r2SCAN gives ordered Ge0.25Si0.75O2 [#12] a lowest optical-branch frequency at the BZ center (negative for an imaginary mode) of 215.5 cm^-1, an average ε_∞ of 3.427 and an orientationally averaged refractive index in the long-wavelength limit of 1.851.
LDA gives rock-salt InN [Fm-3m] a bulk modulus of 194 GPa. When it is measured, the bulk modulus is 170 GPa.
PBEsol gives AuTlTe2 [#119] (biaxially strained by -0.75% in the (001) plane) a volume of 28.4 Å³/atom.
PBEsol predicts that berthierite (FeSb2S4) (remark: doubtful) has a volume of 18.9 Å³/atom. Measurements on it find a volume of 21.65 Å³/atom (diffraction).
PBEsol predicts that PtAu4 [#229] has a volume of 21.1 Å³/atom.
PET-MAD-S 1.6 (machine-learned potential) gives IrPt2NiSi2 [R-3m] (at 2 GPa) a volume of 14.7 Å³/atom.
LDA gives HfZr2TiSi4 [Pmm2] a ΔE_f of -0.60 eV per atom.
LDA gives Ag3Sn [#221] a density of states within about 0.2 eV of the Fermi energy of 0.285 states/eV per atom, an isotropic shear modulus μ (Hill approximation) of 28.68 GPa, a Young's modulus (Voigt–Reuss–Hill average) of 79.47 GPa, a second-order elastic constant C11 of 143.4 GPa, a second-order elastic constant C12 of 101.8 GPa and a second-order elastic constant C44 of 35.59 GPa. Measurements on Ag3Sn (Pmmn) find a Young's modulus of 78.9 GPa (nanoindentation).
Stillinger-Weber (force field) predicts that ordered Cd0.5Hg0.5Se0.5Te0.5 [#156] has a bulk modulus of 47 GPa.
rSCAN predicts that ordered AlP0.6As0.4 [#119] (-2.25% biaxial strain in (110), no Poisson relaxation) has a theoretical bandgap of 1.60 eV.
LDA gives ordered MoS0.25Se1.75 [#156] (biaxially strained by +1% in the (0001) plane) a hole effective mass m_h* harmonically averaged over directions of 0.926 m₀.
PBEsol predicts that HfTiCN [#160] has a volume of 10.7 Å³/atom.
LAK gives HfNbFe4 [F-43m] (remark: doubtful: it includes the strain energy of another functional's geometry) a ΔE_f of 0.02 eV per atom.
PET-OMAD-S (machine-learned potential) gives a sheet of HfNI (hafnium nitride iodide) an average two-dimensional elastic modulus E_2D of 145.2 N/m.
PBE predicts that periclase (magnesium monoxide) has a volume of 9.6 Å³/atom. As measured, it has a volume of 9.34 Å³/atom (diffraction).
PBE gives MoPAs [Cm] (+2.4% uniaxial strain along [100]) a volume of 16.3 Å³/atom.